Re1 S4 W1, two-dimensional structure, under an in-plane biaxial strain of +2%; PBEsol; electronic density of states near the Fermi level (within about 0.2 eV): 0.530 states/eV per atom; energy relative to the unstrained structure: 7.723 meV per atom; average in-plane stress (tensile positive): 2.121 N/m
monoclinic Al1 Ga1 O3 (space group No. 8); PBE+D3(BJ); calculated electronic band gap: 3.29 eV; vs measured: Al1 Ga1 O3 (alloy, R-3c): band gap = 6.45 eV (film, XPS energy-loss onset)
hexagonal Na<sub>2</sub>CO<sub>3</sub>, +1.5% isotropic strain within the (0001) plane; PET-OMAD-S (machine-learned potential); energy relative to the unstrained structure: 2.073 meV per atom; mean in-plane stress (negative in compression): 1.758 GPa
monoclinic C2 Ge1 Si4 Sn1 (space group No. 6), Pm ordering, 71% unlike pairs; PBE; mean atomic volume: 16.8 Å^3/atom
CsAlSeTe (space group Fmmm), +3% uniaxial strain along [010]; SCAN; calculated electronic band gap: 2.64 eV
orthorhombic Cu4 In3 Sn1 (space group No. 25), +2.4% [001] uniaxial strain; r²SCAN (remark: doubtful); energy relative to the unstrained structure: 3.241 meV per atom
orthorhombic Al2 B1 Ga1 N4 (space group No. 40); PBE0@PBE; calculated electronic band gap: 4.85 eV
Ti4W3IrSi8 (space group Pm), at 4 GPa; PBEsol; cell parameter a: 5.903 Å; b lattice parameter: 3.940 Å; unit cell dimension c: 9.523 Å; theoretical density: 8.698 g/cm3; mean nearest-neighbour (NN) spacing: 2.471 Å; shortest Ir nearest-neighbour distance: 2.472 Å
In3PAs2 (space group I-4m2); GFN1-xTB (tight binding); mean atomic volume: 27.5 Å^3/atom
trigonal Al2 Ga1 In1 O6 (space group No. 164); MACE-MPA-0 (machine-learned potential) (remark: without LO-TO splitting); maximum zone-center phonon frequency (no LO-TO splitting): 704 1/cm
rhombohedral Al1 In1 P1 Sb1 (space group No. 160), keeping the InGaPSb lattice; PET-OMat-S (machine-learned potential); G<sub>VRH</sub>: 29.23 GPa; Young's modulus E in the Hill approximation: 74.13 GPa; elastic stiffness constant C<sub>11</sub>: 98.32 GPa; elastic stiffness constant C<sub>12</sub>: 34.43 GPa; elastic stiffness constant C<sub>13</sub>: 26.41 GPa; elastic stiffness constant C<sub>33</sub>: 108.2 GPa
PtCoGeSi (space group P4mm); PBEsol; theoretical density: 10.97 g/cm3; mean nearest-neighbour (NN) spacing: 2.364 Å; cell parameter a: 3.288 Å; unit cell dimension c: 4.967 Å; ⟨d<sub>NN</sub>⟩ (Co site, 6-fold coordination): 2.454 Å